With r2SCAN, we obtain for Y$_{2}$Ni$_{2}$Al (space group Immm, orthorhombic) a shear modulus of 37.1 GPa, a Young's modulus of 98.7 GPa, a Poisson ratio of 0.33, a density of 5.73 g/cm³, a hydrostatic bulk modulus of 95.6 GPa and a universal anisotropy index of 0.60.
Calculations on CrAgAl2 (space group P4/mmm) with r2SCAN yield a shear modulus of 64.9 GPa, a Young's modulus of 164 GPa, a Poisson ratio of 0.26, a density of 5.89 g/cm³, a hydrostatic bulk modulus of 112 GPa and a universal anisotropy index of 1.0.
With r2SCAN, we obtain for Ni$_{2}$SiP (space group Pbca, orthorhombic) a shear modulus of 76.9 GPa, a Young's modulus of 201 GPa, a Poisson ratio of 0.31, a density of 5.96 g/cm³, a hydrostatic bulk modulus of 174 GPa and a universal anisotropy index of 0.43.
With r2SCAN, we obtain for ScIr$_{2}$Sn$_{2}$ (space group Pmmn, orthorhombic) a shear modulus of 66.2 GPa, a Young's modulus of 173 GPa, a Poisson ratio of 0.31, a density of 11.5 g/cm³, a hydrostatic bulk modulus of 152 GPa and a universal anisotropy index of 0.12.
Calculations on BaAuBi (space group P-6m2) with r2SCAN+rVV10 yield a shear modulus of 23.3 GPa, a Young's modulus of 59.9 GPa, a Poisson ratio of 0.29, a density of 9.23 g/cm³, a hydrostatic bulk modulus of 44.3 GPa and a universal anisotropy index of 0.51.
Calculations on Nb2FePdSn2 (space group I-42d) with r2SCAN yield a shear modulus of 68.1 GPa, a Young's modulus of 179 GPa, a Poisson ratio of 0.31, a density of 8.64 g/cm³, a hydrostatic bulk modulus of 160 GPa and a universal anisotropy index of 0.04.
With r2SCAN, we obtain for NiRh$_{6}$Zn (space group C2/m, monoclinic) a shear modulus of 117 GPa, a Young's modulus of 302 GPa, a Poisson ratio of 0.30, a density of 11.5 g/cm³, a hydrostatic bulk modulus of 246 GPa and a universal anisotropy index of 0.50.
Calculations on Ti$_{2}$NbGa$_{3}$ (space group Cmmm, orthorhombic) with r2SCAN yield a shear modulus of 75.4 GPa, a Young's modulus of 191 GPa, a Poisson ratio of 0.27, a density of 7.02 g/cm³, a hydrostatic bulk modulus of 139 GPa and a universal anisotropy index of 1.2.
Calculations on Sr$_{3}$Rh$_{2}$Bi$_{4}$ (space group C2/m, monoclinic) with r2SCAN+rVV10 yield a shear modulus of 19.1 GPa, a Young's modulus of 50.8 GPa, a Poisson ratio of 0.33, a density of 8.38 g/cm³, a hydrostatic bulk modulus of 48.4 GPa and a universal anisotropy index of 1.4.
With r2SCAN, we obtain for Ti$_{2}$Sn$_{3}$ (space group Cmce, orthorhombic) a shear modulus of 51.9 GPa, a Young's modulus of 132 GPa, a Poisson ratio of 0.27, a density of 7.17 g/cm³, a hydrostatic bulk modulus of 95.1 GPa and a universal anisotropy index of 0.11.
Calculations on Sr₈AuN₄ (space group R3̄m) with r2SCAN+rVV10 yield a shear modulus of 16.9 GPa, a Young's modulus of 43.6 GPa, a Poisson ratio of 0.29, a density of 4.34 g/cm³, a hydrostatic bulk modulus of 34.2 GPa and a universal anisotropy index of 1.9.
With r2SCAN+rVV10, we obtain for LaBi (space group Fm-3m, cubic) a shear modulus of 31.1 GPa, a Young's modulus of 78.0 GPa, a Poisson ratio of 0.26, a density of 7.94 g/cm³, a hydrostatic bulk modulus of 53.3 GPa and a universal anisotropy index of 1.6. Experiment gives LaBi (Fm-3m) a bulk modulus of 52 GPa (rock salt (B1), powder, high-pressure synchrotron XRD).
With r2SCAN, we obtain for HfFeB$_{4}$ (space group Cmmm, orthorhombic) a shear modulus of 203 GPa, a Young's modulus of 472 GPa, a Poisson ratio of 0.17, a density of 8.92 g/cm³, a hydrostatic bulk modulus of 229 GPa and a universal anisotropy index of 0.21.
Calculations on SrLaNiRuO6 (space group Pc) with r2SCAN+U yield a shear modulus of 71.2 GPa, a Young's modulus of 186 GPa, a Poisson ratio of 0.31, a density of 6.58 g/cm³, a hydrostatic bulk modulus of 160 GPa and a universal anisotropy index of 0.08.
With r2SCAN, we obtain for Y3RuO7 (space group C2221) a shear modulus of 83.4 GPa, a Young's modulus of 211 GPa, a Poisson ratio of 0.26, a density of 5.61 g/cm³, a hydrostatic bulk modulus of 139 GPa and a universal anisotropy index of 0.42.
Calculations on Sc$_{2}$CrRh$_{5}$B$_{2}$ (space group P4/mbm, tetragonal) with r2SCAN yield a shear modulus of 84.7 GPa, a Young's modulus of 223 GPa, a Poisson ratio of 0.31, a density of 8.48 g/cm³, a hydrostatic bulk modulus of 199 GPa and a universal anisotropy index of 0.13.
Calculations on C$_{14}$H$_{26}$AuF$_{6}$N$_{10}$Ni$_{2}$O$_{4}$P (space group P-1, triclinic) with r2SCAN+rVV10 yield a shear modulus of 7.2 GPa, a Young's modulus of 19.1 GPa, a Poisson ratio of 0.32, a density of 2.18 g/cm³, a hydrostatic bulk modulus of 17.1 GPa and a universal anisotropy index of 0.91.
Calculations on C$_{6}$H$_{20}$I$_{4}$N$_{2}$O$_{2}$Pb (space group P2$_{1}$/c, monoclinic) with r2SCAN+rVV10 yield a shear modulus of 7.1 GPa, a Young's modulus of 18.7 GPa, a Poisson ratio of 0.32, a density of 3.28 g/cm³, a hydrostatic bulk modulus of 16.6 GPa and a universal anisotropy index of 0.57.
With r2SCAN, we obtain for YPt$_{2}$Zn$_{4}$ (space group P4$_{2}$/mnm, tetragonal) a shear modulus of 30.0 GPa, a Young's modulus of 83.2 GPa, a Poisson ratio of 0.39, a density of 10.5 g/cm³, a hydrostatic bulk modulus of 121 GPa and a universal anisotropy index of 0.38.
With r2SCAN, we obtain for Sc$_{2}$MgZr (space group P4/mmm, tetragonal) a shear modulus of 32.7 GPa, a Young's modulus of 82.9 GPa, a Poisson ratio of 0.27, a density of 3.58 g/cm³, a hydrostatic bulk modulus of 59.5 GPa and a universal anisotropy index of 2.5.
Calculations on Sc2Mg2Au3 (space group R-3m) with r2SCAN yield a shear modulus of 30.6 GPa, a Young's modulus of 81.1 GPa, a Poisson ratio of 0.33, a density of 8.46 g/cm³, a hydrostatic bulk modulus of 77.5 GPa and a universal anisotropy index of 0.17.
With r2SCAN+rVV10, we obtain for La$_{5}$Ge$_{2}$Sb$_{2}$ (space group Cmce, orthorhombic) a shear modulus of 21.2 GPa, a Young's modulus of 54.6 GPa, a Poisson ratio of 0.29, a density of 6.42 g/cm³, a hydrostatic bulk modulus of 42.8 GPa and a universal anisotropy index of 3.9.
With r2SCAN, we obtain for Y$_{8}$SiAs$_{4}$S$_{3}$ (space group R-3m, rhombohedral) a shear modulus of 58.1 GPa, a Young's modulus of 142 GPa, a Poisson ratio of 0.22, a density of 5.01 g/cm³, a hydrostatic bulk modulus of 83.9 GPa and a universal anisotropy index of 0.47.
Calculations on Fe$_{2}$Ni$_{9}$Sn (space group P4/mmm, tetragonal) with r2SCAN yield a shear modulus of 96.0 GPa, a Young's modulus of 248 GPa, a Poisson ratio of 0.29, a density of 9.17 g/cm³, a hydrostatic bulk modulus of 200 GPa and a universal anisotropy index of 0.66.
Calculations on Sr$_{2}$PtSbN (space group P4/mmm, tetragonal) with r2SCAN+rVV10 yield a shear modulus of 39.3 GPa, a Young's modulus of 99.5 GPa, a Poisson ratio of 0.27, a density of 6.94 g/cm³, a hydrostatic bulk modulus of 62.0 GPa and a universal anisotropy index of 2.2.
With r2SCAN+rVV10, we obtain for C$_{17}$H$_{14}$O$_{3}$ (space group Cmc2$_{1}$, orthorhombic) a shear modulus of 5.6 GPa, a Young's modulus of 14.6 GPa, a Poisson ratio of 0.30, a density of 1.47 g/cm³, a hydrostatic bulk modulus of 11.9 GPa and a universal anisotropy index of 1.5.
Calculations on ScMn$_{6}$Ga$_{6}$ (space group Imm2, orthorhombic) with r2SCAN yield a shear modulus of 64.2 GPa, a Young's modulus of 154 GPa, a Poisson ratio of 0.20, a density of 6.66 g/cm³, a hydrostatic bulk modulus of 84.3 GPa and a universal anisotropy index of 0.11.
Calculations on Sr$_{4}$Ga$_{3}$Ge (space group Pmm2, orthorhombic) with r2SCAN yield a shear modulus of 22.3 GPa, a Young's modulus of 55.0 GPa, a Poisson ratio of 0.23, a density of 4.29 g/cm³, a hydrostatic bulk modulus of 34.2 GPa and a universal anisotropy index of 0.64.
Calculations on Zr$_{2}$Pd$_{9}$Zn (space group P4/mmm, tetragonal) with r2SCAN yield a shear modulus of 68.8 GPa, a Young's modulus of 183 GPa, a Poisson ratio of 0.33, a density of 10.7 g/cm³, a hydrostatic bulk modulus of 176 GPa and a universal anisotropy index of 0.75.
Calculations on CaNiF$_{4}$ (space group C2/c, monoclinic) with r2SCAN+U yield a shear modulus of 40.4 GPa, a Young's modulus of 105 GPa, a Poisson ratio of 0.30, a density of 3.90 g/cm³, a hydrostatic bulk modulus of 84.6 GPa and a universal anisotropy index of 0.15.
Calculations on MnIn$_{2}$O$_{4}$ (space group Fd-3m, cubic) with r2SCAN+U yield a shear modulus of 55.1 GPa, a Young's modulus of 147 GPa, a Poisson ratio of 0.34, a density of 6.25 g/cm³, a hydrostatic bulk modulus of 149 GPa and a universal anisotropy index of 0.28.
With r2SCAN+rVV10, we obtain for K$_{2}$MoS$_{4}$ (space group Pnma, orthorhombic) a shear modulus of 10.5 GPa, a Young's modulus of 26.9 GPa, a Poisson ratio of 0.28, a density of 2.63 g/cm³, a hydrostatic bulk modulus of 20.3 GPa and a universal anisotropy index of 0.46.